Computed values

[PBE] NaCrVF6 in P42nm: theoretical density = 3.50 g cm⁻³, formation energy with respect to competing phases = 53 meV per atom, cohesive energy per atom = 4.60 eV/atom, total DOS at the Fermi energy = 0.43 per eV per atom
[r²SCAN+rVV10] BaTa2O5F2 in I4/mmm: theoretical density = 7.95 g cm⁻³, formation energy with respect to competing phases = 110 meV per atom, cohesive energy per atom = 6.84 eV/atom
[HSE06] Nb2Br7Cl in Cc: theoretical band gap Eg = 1.25 eV
[r²SCAN] Ba2CrNbO6 in R-3m: first-step CO2 uptake by mass = 6.4 %
[r²SCAN] Cs2Ni(PO4)(OH) in P2_1 (remark: the magnetic order is undecided): maximum local magnetic moment = 1.64 Bohr magnetons, magnetic polarization J = 0.13 T, magnetic energy difference ΔE = E_other − EFM (lowest-energy other order) = 0.0 meV per magnetic atom
[r²SCAN+rVV10] Cu2GeTe3 (copper germanium telluride) in Cc: average volume per atom = 26.4 Å3/atom
[r²SCAN] EuAuP (europium gold phosphide) in P6_3/mmc: maximum local magnetic moment = 6.84 Bohr magnetons, magnetic polarization J = 1.24 T, Fermi-level spin polarization magnitude = 88 %, magnetic energy difference ΔE = E_other − EFM (lowest-energy other order) = 21 meV per magnetic atom
[r²SCAN] NaZnPO4 (sodium zinc phosphate) in Cmcm: average volume per atom = 11.6 Å3/atom; vs measured: NaZnPO4 (P21/c): volume = 12.75 Å³/atom (diffraction)